Calculated properties

| Formula | Space group | Case | Functional | Remark | Result | experiment |
|---|---|---|---|---|---|---|
| orthorhombic ZnPt2Rh | No. 65 | V_Pt^0, 32 atoms/cell | r²SCAN | - | N(E) within ~0.4 eV of E_F 0.755 states/eV per atom | - |
| paratellurite (tellurium(IV) oxide) | - | Na_Te, 25% Na doping | r²SCAN | doubtful: a missing or small moment may come from starting with too little spin, or none | computed widest DOS gap near the Fermi level E_F 1.530 eV; computed energy gap between occupied and unoccupied states 0.000 eV | TeO2 (P41212): optical gap = 3.69 eV (from a Tauc plot for an indirect gap, at room temperature, by diffuse reflectance, on a powder) |
| alpha-AuTi | - | Sc_Au, 1 of 16 replaced | LDA | - | N(E) within ~0.4 eV of E_F 0.778 states/eV per atom | - |
| tetragonal Ni3RuY2P4 | No. 115 | S_P (site 2 of 3), 1 of 16 replaced | PET-OMAD-S (machine-learned potential) | - | substitution energy 0.31 eV | - |
| MgTiIrPt | I-4m2 | Pd substituting for Pt, 1 in 8 | MACE-MPA-0 (machine-learned potential) | - | substitution energy 0.56 eV | - |
| tetragonal zircon bismuth vanadium tetraoxide | No. 141 | Co_V, 1 of 6 replaced | HSE06 | - | computed energy gap between occupied and unoccupied states 0.000 eV; cell spin magnetic moment 4 μB; highest spin moment of any atom 2.925 μB | - |
| Pd3Cu7 | C2/m | - | HISS | - | N(E) within ~0.2 eV of E_F 0.183 states/eV per atom | - |
| trigonal In3Ni2 | No. 164 | Ta_Ni, 1 of 12 replaced | PBEsol | - | N(E) within ~0.4 eV of E_F 0.421 states/eV per atom | - |
| monoclinic ordered Mg0.625Zn0.375O | No. 10 | Ag_Mg (site 3 of 3), 1 of 10 replaced | PBEsol | - | substitution energy 6.41 eV | - |
| tetragonal CdCs3Br5 | No. 140 | Ga_Cd, 1 of 4 replaced | MACE-MPA-0 (machine-learned potential) | - | substitution energy 0.96 eV | - |
| Ag5AuIn4Sb4 | P-1 | - | SevenNet-l3i5 (machine-learned potential) | - | G_H 8.80 GPa; Hill-averaged Young's modulus 24.91 GPa; max. Γ phonon freq. (computed cell) 147.9 cm⁻¹; Poisson's ratio (Voigt–Reuss–Hill average) 0.415; polycrystalline P-wave velocity 2.751 km s⁻¹; shear sound speed (polycrystalline) 1.048 km s⁻¹ | - |
| hexagonal VCo | No. 194 | - | r²SCAN | - | N(E) within ~0.4 eV of E_F 1.016 states/eV per atom; DOS spin polarization near E_F -2.66 %; highest spin moment of any atom 0.885 μB | - |
| Ba2ZrTiO6 | Fm-3m | Sb substituting for Ti, 1 in 4 | BEEF-vdW | doubtful | computed widest DOS gap near the Fermi level E_F 2.554 eV | undoped Ba2ZrTiO6 (alloy, Pm-3m): band gap = 3.3 eV (diffuse reflectance) |
| tetragonal SnIn4 | No. 125 | - | r²SCAN | - | a 6.505 Å; c-axis lattice parameter 6.588 Å; density ρ 6.886 g/cm3; average distance from each atom to its closest neighbor 3.078 Å; minimum interatomic distance 3.074 Å | - |
| ScCu3Ga2 | P63/mmc | (10-10) surface, 7.2 Å film | MACE-MPA-0 (machine-learned potential) | - | γ_surf 1.24 J m-2 | - |
| monoclinic SnAl2Co8Mn4Si | No. 12 | - | PBEsol+DMFT | - | maximum PM-phase persistent d-shell moment 3.357 μB; max. d-shell μ_inst 3.547 μB | - |